Computed values

Q: What does r2SCAN+rVV10 give for AgMg₂GaTe₄ (I4̄2m)?
A: The modulus of rigidity is 14 GPa and the tensile modulus is 39 GPa.

Q: What does DFT (r2SCAN) give for Zr₄NiP (P4/mcc)?
A: The modulus of rigidity is 52 GPa and the tensile modulus is 137 GPa.

Task: estimate the DFT (r2SCAN) result for Al4As2O9 (Pbam).
Answer: modulus of rigidity 81 GPa and tensile modulus 199 GPa

Q: What does r2SCAN+U give for SrCo₂(AsO₄)₂ (P1̄)?
A: The modulus of rigidity is 36 GPa and the tensile modulus is 92 GPa.

Task: estimate the r2SCAN+rVV10 result for Na₂HgS₂ (P2₁/c).
Answer: modulus of rigidity 12 GPa and tensile modulus 33 GPa

Task: estimate the DFT (PBEsol) result for Hf2Pd3P3 (Pnma).
Answer: modulus of rigidity 46 GPa and tensile modulus 125 GPa

Task: estimate the DFT (r2SCAN) result for TiCoGe (P6̄2m).
Answer: modulus of rigidity 85 GPa and tensile modulus 219 GPa

Task: estimate the DFT (r2SCAN) result for Ba₂NbO₄ (I4/mmm).
Answer: modulus of rigidity 55 GPa and tensile modulus 143 GPa

Q: What does r2SCAN+rVV10 give for ordered Mg₀.₅Cd₀.₅Te₀.₅Se₀.₅ (R3m)?
A: The modulus of rigidity is 15 GPa and the tensile modulus is 40 GPa.

Q: What does DFT (r2SCAN) give for GaTi₈N₄ (I4/m)?
A: The modulus of rigidity is 74 GPa and the tensile modulus is 196 GPa.

Q: What does DFT (r2SCAN) give for BaTa₄O₆ (P4/mmm)?
A: The modulus of rigidity is 136 GPa and the tensile modulus is 338 GPa.

Task: estimate the DFT (r2SCAN) result for Ba₂SiTe₄ (P2₁).
Answer: modulus of rigidity 10 GPa and tensile modulus 26 GPa

Q: What does r2SCAN+rVV10 give for rock-salt PbTe (Fm3̄m)?
A: The modulus of rigidity is 28 GPa and the tensile modulus is 69 GPa.
Experimentally, it has a shear modulus of 21.1 GPa (300 K, from measured sound speeds, ultrasonic pulse-echo) and a Young's modulus of 58 GPa.

Q: What does DFT (r2SCAN) give for La2GaP (Cmcm)?
A: The modulus of rigidity is 34 GPa and the tensile modulus is 86 GPa.

Q: What does DFT (r2SCAN) give for NbP (I4₁md)?
A: The modulus of rigidity is 117 GPa and the tensile modulus is 292 GPa.

Task: estimate the DFT (r2SCAN) result for ZrAsH (P6̄m2).
Answer: modulus of rigidity 106 GPa and tensile modulus 253 GPa

Task: estimate the DFT (r2SCAN) result for Nb5Si3B (P63/mcm).
Answer: modulus of rigidity 136 GPa and tensile modulus 337 GPa

Task: estimate the DFT (r2SCAN) result for Cu2InAlSe2S2 (C2).
Answer: modulus of rigidity 29 GPa and tensile modulus 77 GPa

Task: estimate the DFT (r2SCAN) result for MgBe₂ (P6/mmm).
Answer: modulus of rigidity 65 GPa and tensile modulus 151 GPa

Q: What does DFT (r2SCAN) give for Lu₃Sb₂S (P3̄m1)?
A: The modulus of rigidity is 49 GPa and the tensile modulus is 121 GPa.

Q: What does DFT (r2SCAN) give for AcIr3Zn2 (P6/mmm)?
A: The modulus of rigidity is 72 GPa and the tensile modulus is 189 GPa.

Q: What does r2SCAN+rVV10 give for In₇Te₁₀ (R32)?
A: The modulus of rigidity is 12 GPa and the tensile modulus is 30 GPa.

Q: What does DFT (r2SCAN) give for Ba₃RhZn₂ (Pnma)?
A: The modulus of rigidity is 8 GPa and the tensile modulus is 20 GPa.

Q: What does DFT (PBEsol) give for AgGaSiO4 (R3c)?
A: The modulus of rigidity is 19 GPa and the tensile modulus is 52 GPa.

Q: What does DFT (PBEsol) give for Ti₆InBi (Amm2)?
A: The modulus of rigidity is 51 GPa and the tensile modulus is 133 GPa.

Task: estimate the DFT (r2SCAN) result for Cu₃Sn (Cmcm).
Answer: modulus of rigidity 48 GPa and tensile modulus 127 GPa
Experimentally, Cu3Sn (Cmcm) has a shear modulus of 46.7 GPa (by the pulse-echo method) and a Young's modulus of 123.2 GPa (by the pulse-echo method).

Q: What does r2SCAN+U+rVV10 give for zinc-blende CoO (F4̄3m)?
A: The modulus of rigidity is 35 GPa and the tensile modulus is 98 GPa.
Measurements on CoO (Fm-3m) find a shear modulus of 70 GPa. Measurements on CoO (cubic, Fm-3m) find a Young's modulus of 186 GPa (polycrystal, 293 K).

Q: What does DFT (r2SCAN) give for EuGd₂Se₄ (I4̄2d)?
A: The modulus of rigidity is 33 GPa and the tensile modulus is 84 GPa.

Q: What does r2SCAN+U give for Zn₂VO₄ (Imma)?
A: The modulus of rigidity is 63 GPa and the tensile modulus is 168 GPa.

Task: estimate the DFT (r2SCAN) result for TlIn₃ (P4/mmm).
Answer: modulus of rigidity 4 GPa and tensile modulus 12 GPa

Q: What does r2SCAN+rVV10 give for Ba3ThTe7 (Imm2)?
A: The modulus of rigidity is 16 GPa and the tensile modulus is 42 GPa.

Q: What does DFT (r2SCAN) give for Ti₆VIr₅ (Cmmm)?
A: The modulus of rigidity is 88 GPa and the tensile modulus is 233 GPa.